When NbIr (P4/mmm) is calculated with PBE+D3, the lattice parameter a is 2.842 Å and the length of lattice vector c is 3.860 Å. Experimentally, it has a = 2.85, c = 3.861 Å (diffraction).
When cubic FeV₂O₄ (Fd3̄m) is calculated with rev-vdW-DF2, the lattice parameter a is 8.358 Å. Experimentally, it has a = 8.452 Å (300 K, X-ray powder diffraction).